Simulation summary

| crystal | space group | system | theory | remark | result | experiment |
|---|---|---|---|---|---|---|
| BaIr2As2 | I4/mmm | - | WC | - | electronic DOS in a window of about ±0.2 eV centered on the Fermi energy 0.559 states/eV per atom | - |
| Ti₂MoRu₉ | P3̄m1 | - | PET-MAD-S 1.6 (machine-learned potential) | - | formation enthalpy -0.14 eV per atom | - |
| titanium(III) nitride | - | (111) biaxial strain, ε = -2% | PET-MAD-S 1.6 (machine-learned potential) | - | atomic volume 9.3 Å³ per atom | unstrained TiN (Fm-3m): volume 9.49 Å³/atom (diffraction) |
| Sb2SSeTe | P21/m | +2% biaxial strain in the (010) plane | r2SCAN+D3(BJ) | - | strain energy 2.395 meV/atom; mean in-plane stress (negative in compression) 0.581 GPa | - |
| CaCd2Sb2 | P-3m1 | at 8 GPa | DFT-PBEsol | - | atomic volume 24.4 Å³ per atom | CaCd2Sb2 (P-3m1) at ambient pressure: volume 28.44 Å³/atom (diffraction) |
| AgRu₂ | I4/mcm | - | PET-MAD-S 1.6 (machine-learned potential) | - | atomic volume 15.9 Å³ per atom | - |
| ScZrAl₄ | F4̄3m | - | DFT-r2SCAN | - | density ρ 3.809 g/cm^3; average nearest-neighbor distance 2.812 Å; a 7.523 Å; mean distance d_avg of the 16 nearest atoms from the Zr site 3.153 Å | - |
| AgCd₂InO₄ | I4̄2m | lattice parameters set to AgZn₂InO₄ values | SevenNet-0+D3(BJ) (machine-learned potential) | - | minimum optical phonon frequency ω_min at the Γ point (imaginary modes negative) -78.53 cm-1 | - |
| zinc-blende BeS | F-43m | - | r2SCAN+D3(BJ) | - | atomic volume 14.2 Å³ per atom | - |
| ZnBeAsH | P3m1 | - | SOGGA | - | electronic DOS in a window of about ±0.4 eV centered on the Fermi energy 0.180 states/eV per atom | - |
| CdZnSn2As4 | I-4 | at 1.5 GPa | DFT-r2SCAN | - | minimum optical phonon frequency ω_min at the Γ point (imaginary modes negative) 51.29 cm-1 | - |
| MgInAlTe4 | I-4 | -2% uniaxial strain along [100] | PET-OMat-S (machine-learned potential) | - | atomic volume 34.7 Å³ per atom | - |
| MgAlPSe | R3m | - | DFT-PBEsol | - | elastic Debye temperature θ_D 354.5 K | - |
| NbAu₄ | C2/m | - | WC | - | calculated band-gap energy 0.00 eV | - |
| Sn₂Hg₃Se₂Te₃ | R3m | - | AM05 | doubtful: it includes the strain energy of another functional's geometry | formation enthalpy -0.17 eV per atom | - |
| sulfur(VI) oxide | P2₁/c | under biaxial strain of +2.25% in the (001) plane, other dimensions fixed | r2SCAN+D3(BJ) | without LO-TO splitting | highest optical phonon frequency at Γ 1525 cm-1 | - |
| Ca₂SnSe₂S₂ | Pbam | - | SevenNet-0 (machine-learned potential) | - | formation enthalpy -1.35 eV per atom | - |
| MnCd₃Te₄ | P4̄3m | - | DFT-HSE06 | not the ground state | formation enthalpy -0.63 eV per atom | - |
| Mg₂Y₃Sc | P4/mmm | uniaxial [100] strain of -3% | DFT-HSE06 | - | electronic DOS in a window of about ±0.2 eV centered on the Fermi energy 0.868 states/eV per atom | - |
| hexagonal perovskite barium nickel trioxide | - | under biaxial strain of +3% in the (0001) plane, other dimensions fixed | DFT-r2SCAN | - | strain energy 16.02 meV/atom; mean in-plane stress (negative in compression) 6.003 GPa | - |
| TaRuNiAl | F4̄3m | - | rMS-RPBEl | - | average Fermi velocity 3.314 10⁵ m/s | - |
| Rb₂AuCl | Fm3̄m | lattice parameters set to Cs₂AuCl values | rSCAN | - | calculated band-gap energy 3.63 eV | - |
| Fe3PtB2 | Fmm2 | on the lattice of Fe3NiB2 | SevenNet-l3i5 (machine-learned potential) | - | minimum optical phonon frequency ω_min at the Γ point (imaginary modes negative) -251.1 cm-1 | - |
| WCu₂In | P4/mmm | lattice parameters set to WIr₂In values | DFT-PBEsol | - | resistivity–mean free path product in the basal plane 12.05 10⁻¹⁶ Ω m²; c-axis resistivity–mean free path product 12.07 10⁻¹⁶ Ω m² | - |